[HISS] MoZrTi2Se8 (C2/m, monoclinic): net spin moment = 0.2 μB per atom
[HSE06] VTaBi2O8 (P2/c, monoclinic): theoretical electronic band gap = 3.8 eV
[SevenNet-0 (machine-learned potential)] CrZr5N6 (C2/m, monoclinic) (remark: not the ground state): volume per atom = 12 Å^3/atom
[HSE06] BiNbO4 (P-1), +0.5% biaxial strain in the (010) plane: theoretical electronic band gap = 3.9 eV [lab value: BiNbO4 (P-1): optical gap = 3.36 eV (at an unstated temperature, by diffuse reflectance, on a polycrystal)]